Calculated properties

At the HISS+SOC level, triclinic Nb2O5 (P-1) (same cell size and shape as V2O5) shows a calculated band gap of 4.95 eV. As measured, unstrained Nb2O5 (Pbam) has a band gap of 3.35 eV (powder, diffuse reflectance).

At the MVS level, MgCdZnO3 (P21/m) shows an electron effective mass of 0.25 m_e.

At the PBEsol level, tetragonal ordered Sn0.125Si0.875C (P-4m2) shows a lowest optical phonon at the zone centre (negative if imaginary) of 108.3 cm⁻¹.

At the PBEsol level, tetragonal TaW3Si8 (P4/mmm) shows a formation energy of -0.46 eV/atom.

According to r2SCAN, Ag5In (R32) has a density of states within about 0.2 eV of the Fermi level of 0.270 states/eV per atom.

According to r²SCAN+D3(BJ), trigonal Hf3SSe2Te3 (P3m1) has a formation energy of -1.31 eV/atom.

According to PBEsol, rhombohedral MnCoO3 (R3) has a lowest optical phonon at the zone centre (negative if imaginary) of 235.2 cm⁻¹.

According to PET-OMat-S (machine-learned potential), monoclinic PbHgS2 (Cm) has a volume of 30.6 Å³/atom.

At the r²SCAN+D3(BJ)-ATM level, hexagonal Au2TiMgSi2 (P-6m2) shows a formation energy of -0.49 eV/atom.

At the WC level, trigonal AuPd (P-3m1) shows a density of states within about 0.2 eV of the Fermi level of 1.079 states/eV per atom and a mean Fermi velocity of 3.364 10⁵ m/s.

At the PBEsol level, orthorhombic Sn2CuAu2Co (Immm) (remark: not the ground state) shows a bulk modulus of 119 GPa.

According to LDA, monoclinic ordered Ga1.5Al0.5NP (Cm) has a volume of 14.9 Å³/atom.

At the r²SCAN+SOC level, Nb3Ir2NiZnAl2 (Amm2) shows a volume of 15.1 Å³/atom.

According to MS0, orthorhombic ordered AlP0.2As0.2Sb0.6 (Imm2) has an electron effective mass of 0.41 m_e.

At the rev-vdW-DF2 level, trigonal Mo3S4Se2 (P3m1) shows a volume of 18.6 Å³/atom.

At the HSE06 level, Hf2Pt2ZnHg (C2/m) shows a formation energy of -0.87 eV/atom.

According to HSE06, trigonal CrHfSi2C4 (P3m1) (same cell size and shape as HfMoSi2C4) has a calculated band gap of 0.20 eV.

At the HSEsol level, tetragonal Al5PtIr4 (P4/mmm) shows a calculated band gap of 0.00 eV.

According to r2SCAN, tetragonal ordered Li0.5Na0.5AlS2 (I-4) has a formation energy of -1.45 eV/atom.

According to PET-OMAD-S (machine-learned potential), rhombohedral V2TaN3 (R32) has a bulk modulus of 311 GPa.

At the BLYP level, half-Heusler BiRhZr shows a calculated smallest direct gap of 0.698 eV.

At the PBEsol level, trigonal Zn5HgSe6 (P3m1) shows an elastic constant C33 of 115.8 GPa, an elastic constant C44 of 21.43 GPa, a Poisson's ratio (Hill average) of 0.322, a longitudinal speed of sound in a polycrystal of 4.000 km/s, a transverse speed of sound in a polycrystal of 2.050 km/s and an elastic Debye temperature of 239.1 K.

At the TM level, hexagonal CuLaSi (P63/mmc) (uniaxial [11-20] strain of -4.5%) shows a density of states within about 0.2 eV of the Fermi level of 0.777 states/eV per atom.

According to r2SCAN, Hg6ZnS2Se5 (R3m) has a lattice constant a of 4.260 Å, a lattice constant c of 73.53 Å, a density of 7.449 g/cm³ and a mean distance to the nearest neighbour of 2.578 Å.

According to r²SCAN+D3(BJ), tetragonal YNbO4 (I41/a) (+1.5% uniaxial strain along [001], other dimensions held) has a calculated band gap of 4.38 eV. In the lab, unstrained YNbO4 (monoclinic fergusonite, C2/c) shows a band gap of 4.55 eV (powder, UV-vis diffuse reflectance).

At the PBEsol+DMFT level, ZrV2S4Se2 (P-3m1) (-0.75% biaxial strain in the (0001) plane) shows a largest lasting moment of a d shell in the paramagnet of 0.835 μB, a largest instantaneous moment of a d shell of 1.949 μB and a mass enhancement of the quasiparticles of 1.797.

According to r2SCAN, tetragonal SnSrNa2S4 (I-42m) has a lowest optical phonon at the zone centre (negative if imaginary) of 39.14 cm⁻¹, a mean electronic relative permittivity of 4.712, a long-wavelength refractive index (mean over directions) of 2.171 and a birefringence (extraordinary less ordinary index) of 0.019.

According to MACE-MPA-0 (machine-learned potential), L12 Pt3Zn (same cell size and shape as MnPt3) (remark: without LO-TO splitting) has a highest zone-center phonon of 172 cm-1.

At the PET-MAD-S 1.6+D3(BJ) (machine-learned potential) level, monoclinic CaICl (C2/m) shows a bulk modulus of 16 GPa.

According to PBEsol, GaAlSb2 (R3m) (remark: without LO-TO splitting) has a highest zone-center phonon of 330 cm-1.

At the PBEsol level, cubic WVNb2 (Fm-3m) shows a volume of 15.9 Å³/atom.

At the PET-MAD-S 1.6 (machine-learned potential) level, trigonal Cd3Zn3SeTe5 (P3m1) shows a lowest optical phonon at the zone centre (negative if imaginary) of 20.94 cm⁻¹, a mean lattice thermal conductivity at 300 K of 2.954 W/(m K), a lattice thermal conductivity across the c axis at 300 K of 2.990 W/(m K), a lattice thermal conductivity along the c axis at 300 K of 2.883 W/(m K) and a mean lattice thermal conductivity at 300 K with a single isotope of each element of 2.997 W/(m K).